PBE run on Cu4InGa3O8 (space group P-3m1), +3% biaxial strain in the (0001) plane finished: cell length a = 3.196 Å, unit-cell edge length c = 22.95 Å, D_calc = 5.774 g/cm³, average nearest-neighbor distance = 1.922 Å, distance from copper to the closest atom in its first coordination shell = 1.860 Å, longest Cu bond length in the first coordination shell = 1.862 Å
PBEsol run on Bi2O2S (space group I4/mmm, #139) finished: computed Eg = 0.8 eV
vdW-DF-cx run on FeB-type BMn finished: D(E) averaged from about 0.2 eV below to about 0.2 eV above EF = 0.541 states/eV per atom, spin polarization around the Fermi energy = 28.27 %, largest single-site spin moment (m_max) = 1.887 μ_B
vdW-DF run on CoIr2Si6 (cobalt iridium silicide) (space group P-3m1, #164), -2% axial strain in the [1-100] direction finished: D(E) averaged from about 0.2 eV below to about 0.2 eV above EF = 0.333 states/eV per atom
r2SCAN run on Cd5S3Se3Zn (space group P3m1, #156), +0.5% (0001) biaxial strain finished: strain along the (0001) plane normal = -0.434 %
HSE06@PBE run on ordered Sn0.75Ge0.25O (space group Cm, #8) finished: computed Eg = 2.2 eV
GLLB-SC run on ordered Hf0.4Zr0.6S1.4Se0.6 (space group P3m1, #156) finished: hole conductivity effective mass (directional harmonic mean) = 0.401 mₑ
r2SCAN run on V2NbN3 (vanadium niobium nitride) (space group P-6, #174), +0.75% (0001) biaxial strain finished: strain along the (0001) plane normal = -0.311 %
r2SCAN+SOC run on ordered Hg0.5Zn0.5Te (space group P63mc, #186) finished: E_form = -0.4 eV/atom
PET-MAD-S 1.6 (machine-learned potential) run on PbGe2S3 (space group P-3m1) finished: B0 = 61 GPa
PBE run on paraelectric LiO3Ta, external pressure of 8 GPa finished: computed Eg = 3.4 eV [measured: LiO3Ta (R3c) at ambient pressure: band gap 4.7 eV]
PBEsol run on Mn2FePd intermetallic (space group P4/mmm, #123), fixed Mn2FeNi cell finished: N(EF) = 1.031 states/eV per atom, mean Fermi speed = 2.647 10⁵ m/s, spin polarization around the Fermi energy = 22.55 %, largest single-site spin moment (m_max) = 2.632 μ_B
r2SCAN run on bismutocolumbite (BiNbO4) finished: cell volume per atom = 14 Å^3/atom [measured: volume 13.83 Å³/atom (diffraction)]
PBE run on ordered Sn0.5Ge0.25Si0.25 (space group C2/m, #12), +1.5% (100) biaxial strain finished: cell length a = 14.12 Å, lattice parameter b = 4.377 Å, unit-cell edge length c = 7.712 Å, D_calc = 4.786 g/cm³, average nearest-neighbor distance = 2.569 Å, distance from tin to the closest atom in its first coordination shell = 2.668 Å
LDA run on Ni (space group I4/mmm, #139) (remark: doubtful: the cell is unstable against strain in DFT) finished: elastic modulus C11 = 204.5 GPa, elastic modulus C12 = 296.9 GPa, elastic modulus C13 = 212.1 GPa, elastic modulus C33 = 353.3 GPa, elastic modulus C44 = 157.1 GPa
PET-OMat-S+D3(BJ) (machine-learned potential) run on BiCl3 (bismuth chloride) (space group P-3, #147) finished: cell volume per atom = 34 Å^3/atom [measured: BiCl3 (Pna21): volume 27.58 Å³/atom (diffraction)]